Computed values

* Mn3O(CN2)2 (R-3m): r²SCAN mean atomic volume 11 Å³ per atom
* triclinic KAg2ZrF8 (P-1): r²SCAN (remark: the magnetic order is undecided) max. atomic moment 0.37 μB, spontaneous magnetization 0.06 T, magnitude of the spin polarization at the Fermi level 100 %, magnetic energy difference ΔE = E_other − E_FM (lowest-energy other order) -0.3 meV per magnetic atom
* hexagonal Cs2GeIF5 (P-6): r²SCAN calculated energy band gap 3.3 eV
* monoclinic NiWO4: r2SCAN+U calculated energy band gap 3.0 eV; vs measured: band gap 3.0 eV (monoclinic wolframite, powder, 300 K, optical absorption)
* monoclinic CuWO3F2 (P2_1/m): constrained RPA (on r2SCAN's bands without spin) energy needed to transfer an electron from one ion to another, normalized by its orbitals' broadening from hopping 9.02, U/W (cRPA, frontier d bands) 6.78, U_cRPA (frontier d bands) 3.7 eV
* cubic TlNbO3 (Fd-3m): r2SCAN+rVV10 calculated energy band gap 0.5 eV
* rhombohedral Ta3C2 (R-3m): r²SCAN ΔH_f -0.7 eV atom⁻¹
* tetragonal Be3P2 (P4_2/nmc): AFQMC on cohesion (with the RPA's size correction) atomisation energy per atom calculated with AFQMC 3.87 eV atom⁻¹, correlation fraction of the cohesive energy (E_coh^corr/E_coh) 37 %
* monoclinic Cs2HgTe2 (C2/m): GGA-PBE ΔH_f -0.8 eV atom⁻¹
* tetragonal Na3CoO4 (I-42m): r²SCAN mean atomic volume 14 Å³ per atom
* tetragonal Sr4Mn2Cr2O11 (I4mm): r²SCAN mean atomic volume 12 Å³ per atom
* tetragonal KMo2F7 (I4/mmm): r2SCAN+U mean atomic volume 13 Å³ per atom
* cubic FeCo3H (Pm-3m): GGA-PBE ΔH_f 0.0 eV atom⁻¹
* orthorhombic K3AuGe4 (Pmmn): r2SCAN+rVV10 ΔH_f -0.3 eV atom⁻¹
* BaTeO3 (P21/m): r2SCANh ΔH_f -2.1 eV atom⁻¹
* monoclinic K4Cr5Se7S3 (Cm): r²SCAN (remark: the magnetic order is undecided) max. atomic moment 2.85 μB, spontaneous magnetization 0.37 T, magnitude of the spin polarization at the Fermi level 83 %, magnetic energy difference ΔE = E_other − E_FM (lowest-energy other order) 1 meV per magnetic atom